DFT results

PbSnSSe (space group R3m, No. 160) | PET-OMAD-S (machine-learned potential) | formation energy per atom: -0.5 eV atom⁻¹
rock-salt cadmium oxide, at 8 GPa | r²SCAN (remark: doubtful: the gap is so narrow that the bands may be crossed or inverted) | computed smallest direct gap: 1.624 eV [measured: CdO (Fm-3m): smallest direct gap = 2.26 eV (polycrystal, optical, degenerate n-type, annealed at 900 C, Burstein-shifted, photocurrent spectroscopy)]
wurtzite gallium nitride | GW (G₀W₀@PBE) | computed energy band gap: 3.1 eV [measured: band gap = 3.4 eV (bulk)]
TiSiC2 (space group P6_3mc, No. 186) | PET-OMat-S (machine-learned potential) | lowest zone-center optical phonon frequency (negative if imaginary): 86.71 cm-1
ε-cobalt monosilicide, +3% shear strain between [001] and [110] | GFN1-xTB (tight binding) | energy relative to the unstrained structure: 2.159 meV atom⁻¹ | shear stress: 1.975 GPa
Sc2Hf3C4B (space group R3m) | MACE-MPA-0 (machine-learned potential) (remark: without LO-TO splitting) | highest optical phonon frequency at Γ: 631 cm-1
Cd2VAsO7 (space group C2/m, No. 12), +1.8% shear strain between [100] and [010] | PBE (remark: doubtful: the k-points may have missed a band edge, or a crossing of bands) | computed energy band gap: 2.7 eV
chalcopyrite ZnSiAs2 (space group I-42d) | PBE | hole conductivity effective mass (directional harmonic mean): 0.153 m_0
HfMoS4 (hafnium molybdenum sulfide) (space group Cm, No. 8) | PBE+D3(BJ) | formation energy per atom: -1.1 eV atom⁻¹
AlPSe4 (space group I222, No. 23) | rev-vdW-DF2 | V/N: 28 Å^3/atom
MgCo6Ge6 (magnesium cobalt germanide) (space group P6/mmm, No. 191) | PBEsol | V/N: 13 Å^3/atom [measured: volume = 13.27 Å³/atom (diffraction)]
intermetallic Fe3CoMn3 (space group Cm, No. 8) | PBEsol (remark: doubtful) | density ρ: 9.245 g cm⁻³ | mean NN distance: 2.400 Å | cell length a: 7.664 Å | unit cell dimension b: 3.433 Å | lattice constant c: 5.396 Å | cell angle beta (conventional cell): 98.10 deg
zinc-blende GaSb (space group F-43m), -1.6% uniaxial strain along [001] | LDA | density ρ: 5.758 g cm⁻³ | mean NN distance: 2.618 Å | minimum first-shell distance around Ga: 2.618 Å | longest Ga–X distance (X = first-shell neighbor): 2.618 Å | strain averaged over the two transverse directions: 0.523 % [measured: unstrained GaSb (F-43m): density = 5.6137 g/cm³ (single crystal, 298 K)]
InGaN2 (space group P3m1), -1% biaxial strain in the (10-10) plane | HSE06@PBE | computed energy band gap: 1.4 eV [measured: In0.5Ga0.5N (alloy, wurtzite, P63mc): band gap = 1.75 eV (film, 295 K, optical absorption)]
KPb2Br5 (space group I4/mcm) | PBE | computed energy band gap: 3.0 eV [measured: KPb2Br5 (monoclinic, P21/c): optical gap = 3.46 eV (optical absorption edge)]
BaPbH6 (barium lead hydride) (space group R-3m, No. 166), at 16 GPa | PBEsol | computed energy band gap: 0.0 eV